DFT results

We ran DFT-PBEsol on Mg₂CdZnSe₄ (I4̄2m) and found that its cell volume per atom is 25.6 Å3/atom.

We ran r²SCAN+D3(BJ) on C14H14N4Se6 (P-1) and found that its cell volume per atom is 11.1 Å3/atom.

We ran vdW-DF2 on Ba2Ag4CuGe3 (P-4m2) (+1.5% biaxial strain in the (001) plane) and found that its cell volume per atom is 26.1 Å3/atom.

When Cd5BeSe4Te2 (P3m1) is calculated with DFT-PBEsol, the cell volume per atom is 28.3 Å3/atom.

We ran DFT (r2SCAN) on K₂CdGeSe₃S (Cm) and found that its cell volume per atom is 27.1 Å3/atom.

When NbNi2Zn3 (P4/mmm) is calculated with r²SCAN+rVV10, the cell volume per atom is 12.8 Å3/atom.

We ran DFT-PBEsol on cubic antiperovskite Ca3GeO (Pm-3m) (at 3 GPa) and found that its cell volume per atom is 19.6 Å3/atom. In experiments on Ca3GeO (Pm-3m) at ambient pressure, the volume is 21.14 Å³/atom (diffraction).

We ran DFT-PBEsol on NaBiSTe (R3m) and found that its cell volume per atom is 27.6 Å3/atom.

When Ba₂ZrO₂Se₂ (I4/mmm) is calculated with hybrid DFT (HSE06), the cell volume per atom is 22.4 Å3/atom.

When Nb8Co4SnSb3 (Cm) (-2.4% biaxial strain in the (100) plane) is calculated with DFT-PBEsol, the cell volume per atom is 16.9 Å3/atom.

When Co₆PdGe₄ (P3m1) is calculated with hybrid DFT (HSE06) (remark: doubtful), the cell volume per atom is 13.3 Å3/atom.

When Ba₃RhC₃N₃ (P6₃/m) (at a pressure of 4 GPa) is calculated with CHGNet 0.3.0 (machine-learned potential), the cell volume per atom is 19.2 Å3/atom.